With PBEsol, we obtain for CsCl-type LiHg (space group Pm-3m) a compression modulus of 40 GPa.
Calculations on W2Al3 (space group I4/mmm, #139) with PBEsol yield a compression modulus of 162 GPa.
With MS2, we obtain for B4 MgSe a cell volume per atom of 26 Å3/atom.
Calculations on rock-salt SrSe ([110] axis strained uniaxially by -0.8%) with PBEsol yield a ρ of 4.671 g/cc, an avg. NN distance rNN of 3.091 Å, a minimum first-shell coordination distance d_min of Sr of 3.091 Å, a distance from strontium to the furthest atom in its first coordination sphere of 3.099 Å and a strain averaged over the two transverse directions of 0.217 %. In the lab, unstrained SrSe (Fm-3m) shows a density of 4.54 g/cm³.
Calculations on Al3PAs2 (space group P3m1, #156) (+2% (10-10) biaxial strain, out-of-plane dimension fixed) with r²SCAN (remark: doubtful) yield an effective mass of electrons of 0.33 m0.
Calculations on Ga2InP3 (space group P3m1, #156) with PBEsol yield a frequency of the lowest Γ-point optical mode (negative values denote imaginary frequencies) of 56.33 cm^-1, a mean κ_lat (T = 300 K) of 36.97 W/m-K, a phonon thermal conductivity κph in the plane normal to c at 300 K of 40.35 W/m-K, a lattice thermal conductivity in the c direction at 300 K of 30.20 W/m-K and an average lattice thermal conductivity of the isotopically pure crystal at 300 K of 38.41 W/m-K.
Calculations on β-cristobalite SiO2 (space group I-42d, #122) (external pressure of 2 GPa) with PBEsol (remark: doubtful) yield a directional harmonic mean hole mass ⟨1/mh*⟩⁻¹ of 6.316 m0.
With PBEsol, we obtain for Zr2NbB6 (space group R-3m, #166) a DOS within ~0.4 eV of EF of 0.196 states/eV per atom, a Hill-averaged shear modulus GH of 234.9 GPa, a Young's modulus (Voigt–Reuss–Hill average) of 544.9 GPa, a maximum zone-centre vibrational frequency of the computational cell of 794.0 cm^-1, a formation energy referenced to the P6/mmm phases of ZrB2 and NbB2 of -2.343 meV per atom and a Poisson's ratio νH in the Hill approximation of 0.160.
Calculations on PbSiO4 (space group I41md) with revPBE+D3 (remark: doubtful: it includes the strain energy of another functional's geometry) yield a formation energy referenced to the P42/mnm phases of PbO2 and SiO2 of 219.7 meV per atom.
With PBEsol, we obtain for rhombohedral Bi (space group R-3m, #166) an a of 4.528 Å, a unit-cell edge length c of 11.63 Å, a ρ of 10.09 g/cc and an avg. NN distance rNN of 3.080 Å. When it is measured, a = 4.546, c = 11.86 Å (hex) and the density is 9.8 g/cm³ (native bismuth).
With r2SCAN+rVV10, we obtain for zinc-blende ZnSe a cell volume per atom of 23 Å3/atom. When ZnSe (F-43m) is measured, the volume is 22.76 Å³/atom (diffraction).
With r²SCAN, we obtain for B2 NiZn (at the lattice parameters of NiAl) a total magnetic moment per atom of 0.1 μB/atom.
With PBE0@PBE, we obtain for ordered Cd0.5Hg0.5S (space group P3m1, #156) a theoretical direct gap Eg,dir of 1.811 eV.
Calculations on LuPd2Sb (space group Fm-3m, #225) with PET-OMAD-S (machine-learned potential) yield a cell volume per atom of 18 Å3/atom.
Calculations on cubic NiP2 with PBEsol yield a Hill-averaged shear modulus GH of 103.1 GPa, a Young's modulus (Voigt–Reuss–Hill average) of 256.1 GPa, a second-order elastic constant C11 of 374.4 GPa, a second-order elastic constant C12 of 60.67 GPa, a second-order elastic constant C44 of 77.41 GPa and a Poisson's ratio νH in the Hill approximation of 0.242.
Calculations on zinc-blende BP (space group F-43m) (+2.4% biaxial strain in the (001) plane, other dimensions held) with r²SCAN yield a theoretical direct gap Eg,dir of 3.282 eV. Experimentally, BP (F-43m) has a smallest direct gap of 4.25 eV (film, photo- and electroreflectance).
Calculations on cubic InP (space group F-43m, #216) with GFN1-xTB (tight binding) yield a cell volume per atom of 27 Å3/atom. In experiments on it, the volume is 25.27 Å³/atom (diffraction).
With PBE0@PBE, we obtain for Na3As-type Na3Sb (+1% biaxial strain parallel to (0001)) a theoretical direct gap Eg,dir of 1.563 eV. In the lab, unstrained Na3Sb (α, P63/mmc) shows a band gap of 1.1 eV.
With PET-OMAD-S (machine-learned potential), we obtain for CdHg3S4 (space group P-43m) a compression modulus of 59 GPa.
With PBEsol, we obtain for α-AlH3 a cell volume per atom of 8 Å3/atom. Experimentally, AlH3 (Pnnm) has a volume of 9.52 Å³/atom (293 K, diffraction).
Calculations on NiAs-type PtSn (space group P63/mmc, #194) (external pressure of 6 GPa) with PBEsol yield an a of 4.066 Å, a unit-cell edge length c of 5.393 Å, a ρ of 13.49 g/cc, an avg. NN distance rNN of 2.702 Å, a minimum first-shell coordination distance d_min of Pt of 2.697 Å and a distance from platinum to the furthest atom in its first coordination sphere of 2.707 Å. In the lab, PtSn (niggliite, P63/mmc) at ambient pressure shows a = 4.1, c = 5.432 Å. In the lab, PtSn (niggliite, nickeline group, P63/mmc) at ambient pressure shows a density of 13.18 g/cm³.
With LAK, we obtain for A-La2O3 ([0001] axis strained uniaxially by -3.6%) an effective mass of electrons of 1.20 m0.
With PBE, we obtain for ordered W0.5Mo0.5 (space group P4/nmm, #129) a cell volume per atom of 16 Å3/atom.
Calculations on oldhamite (CaS) (+0.8% biaxial strain parallel to (111)) with PBE+D3 yield a theoretical band gap of 2.3 eV. Experiment gives unstrained CaS (Fm-3m) a band gap of 4.41 eV.
With r²SCAN, we obtain for TiWPtCu (space group P4mm, #99) a cell volume per atom of 15 Å3/atom.
With PBEsol, we obtain for GaAl2As3 (space group Imm2, #44) (remark: without LO-TO splitting) a top zone-centre optical mode of 356 cm^-1.
Calculations on LuAsO3 (space group R-3c) with LDA (remark: doubtful: it includes the strain energy of another functional's geometry) yield a formation energy from the elements of -2.3 eV/atom.
With PBE+rVV10L, we obtain for BN (space group P-6m2, #187) a cell volume per atom of 9 Å3/atom. Experiment gives BN (F-43m) a volume of 5.91 Å³/atom (diffraction).
Calculations on anatase (TiO2) (+1.5% biaxial strain parallel to (110)) with GFN1-xTB (tight binding) yield a cell volume per atom of 10 Å3/atom. In the lab, unstrained TiO2 (I41/amd) shows a volume of 11.36 Å³/atom (diffraction).
With B3LYP, we obtain for InAl2PAs2 (space group I-4m2, #119) a theoretical direct gap Eg,dir of 2.471 eV.
Calculations on GaAlN2 (space group P3m1) with PBEsol yield an a of 3.146 Å, a unit-cell edge length c of 5.097 Å, a ρ of 4.739 g/cc and an avg. NN distance rNN of 1.909 Å.
With PBE, we obtain for rock-salt TaC a DOS within ~0.2 eV of EF of 0.322 states/eV per atom, a mean Fermi speed of 9.456 10⁵ m/s, a direction-averaged Drude plasma frequency of 8.163 eV and a ⟨ρλ⟩ (orientational average) of 7.061 10⁻¹⁶ Ω m². In the lab, TaC (Fm-3m) shows a plasma energy of 7.9 eV (fit to optical phase data).